DFT results

formula	symmetry	system	theory	remark	result	measured
trigonal VW₃S₅Se₃	P3m1	-	HSE	-	largest spin moment on one atom 1.188 μB	-
rhombohedral Al₃LuO₆	R3	ε = +1.6% along [1-100], all other strain components zero	GGA-PBE	-	mean distance to the nearest neighbour 1.922 Å; shortest distance from Al to its first shell of neighbours 1.872 Å; longest distance from Al to its first shell of neighbours 2.040 Å	-
Ge3TiO8	C2/m	-	r²SCAN	-	mean distance from the Ti site to its 6 nearest neighbours 1.950 Å	-
cubic MoMgPb₂O₆	Fm-3m	-	LAK	doubtful: it includes the strain energy of another functional's geometry	formation energy -2.09 eV/atom	-
LaRhIn5	P4/mmm	-	GGA-PBEsol	-	volume 23.5 Å³/atom	-
CoPt2Ni	P3m1	-	PET-OMat-S (machine-learned potential)	-	shear modulus (Hill average) 69.38 GPa; Young's modulus (Hill average) 187.8 GPa; elastic constant C11 364.1 GPa; elastic constant C12 161.2 GPa; elastic constant C13 141.5 GPa; elastic constant C33 317.1 GPa	-
YTiO3	Pm-3m	-	GGA-PBE	-	volume 11.7 Å³/atom	YTiO3 (Pnma): volume = 11.47 Å³/atom (127 K, diffraction)
tetragonal ZrTi₂SrO₆	P4/mmm	at 4 gigapascals	GGA-PBEsol	-	density of states within about 0.2 eV of the Fermi level 0.468 states/eV per atom	-
cubic Cu₃Si₄O₁₂	Im-3	-	HSE	-	largest spin moment on one atom 0.365 μB	-
rhombohedral Al₂Hf₅C₃	R-3m	-	SevenNet-0 (machine-learned potential)	-	volume 16.1 Å³/atom	-
tetragonal VGaAg₂Te₄	I-4	uniaxial [001] strain of +2%	DFT-LDA	-	volume 28.7 Å³/atom	-
rhombohedral In₄Ni₁₀Re₅Sb	R-3m	-	GGA-PBE	-	volume 14.1 Å³/atom	-
tetragonal PdMn₃N	P-4m2	-	MACE-MPA-0 (machine-learned potential)	doubtful	volume 11.9 Å³/atom	PdMn3N (Pm-3m): volume = 12.60 Å³/atom (diffraction)
rhombohedral Cr₄MgS₈	R3m	uniaxial [11-20] strain of +3%	GGA-PBE	-	volume 18.5 Å³/atom	-
monoclinic HfLu₂SiO₇	Cm	-	GGA-PBEsol	-	density 7.190 g/cm³; mean distance to the nearest neighbour 1.852 Å; lattice constant a 6.711 Å; lattice constant b 9.042 Å; lattice constant c 5.187 Å; β of the conventional cell 101.2 °	-
tetragonal SnPbSSe	P4/mmm	uniaxial [110] strain of +1%	DFT-LDA	-	volume 25.7 Å³/atom	-